Calculated properties

- monoclinic Hf2 N2 O1(010) surface (P2₁/m), slab thickness = 6.8 Å: r2SCAN surface energy σ 1.7 J m-2
- tetragonal Au1 Ca3 Cu3 Sc1 (I4/mmm): SevenNet-0 (machine-learned potential) bulk modulus B 52 GPa
- AsCsP2Zn4 (P4/mmm), B-for-Zn substitution, 1 in every 16 substituted: r2SCAN length of lattice vector a 4.106 Å, length of lattice vector c 10.36 Å, average nearest-neighbor distance at the 8-coordinate dopant site 2.570 Å, relative change in mean atomic volume -1.294 %
- trigonal Hg2 S1 Te2 Zn1 (P3m1): HSEsol calculated bandgap energy 0.0 eV
- tetragonal Au2 Ho1 Si2 (I4/mmm): PBEsol net spin moment 0.7 μB per atom
- In4GaPSb4 (Cm), (010) surface, 4.5 Å film: HSE06 CBM depth below vacuum 3.5 eV
- CaZrN2 (Imma): PBEsol atomic volume 13 Å³/atom
- CrMoRu6Al4 (Amm2): r2SCAN net spin moment 0.2 μB per atom
- tetragonal Cd1 S1 Se2 Zn2 (I4̄m2), phosphorus on the selenium site (P_Se), substitution level 1/10: HSE06 calculated largest E_g near the Fermi energy 1.223 eV, calculated gap between the highest occupied and lowest unoccupied levels 0.704 eV, net magnetic moment of the simulation cell (spin only) 1 μ_B, largest local magnetic moment (spin contribution) 0.342 μ_B
- monoclinic Na2 Ni2 S4 Ti1(010) surface (C2/m), slab thickness = 3.5 Å: PBEsol ionisation energy 4.6 eV
- hexagonal Ga1 La1 Pd1 (P6̄m2): optB88-vdW density of electronic states g(E) within roughly 0.4 eV on either side of the Fermi level 0.760 states/eV per atom
- orthorhombic Al2 Au3(100) surface (Pnma), slab thickness = 17.9 Å: r2SCAN density of electronic states g(E) within roughly 0.2 eV on either side of the Fermi level 0.307 states/eV per atom
- monoclinic C3 Ge6 Si5 (Cm), nitrogen on the carbon site (N_C) (next to 4 Ge), substitution level 1/6: HSE06 ΔE_sub 0.0 eV
- monoclinic Fe2 O7 P2 (C2/m): MACE-MPA-0 (machine-learned potential) (remark: doubtful: it relaxed to a cell whose proportions differ from the given one's by over 8%) atomic volume 12 Å³/atom [experiment: Fe2 O7 P2 (P21/c): volume = 10.37 Å³/atom (296 K, diffraction)]
- SbTeCl (P3m1), sheet, 3 layers: r²SCAN+D3(BJ) energy of cleavage 0.4 J m-2
- orthorhombic Ag2 Ge1 Mg1 S4 (Pmn2₁), lead on the silver site (Pb_Ag), x_Pb = 6.25%: HSE06 (remark: doubtful: the cell may not be fully relaxed) calculated largest E_g near the Fermi energy 2.133 eV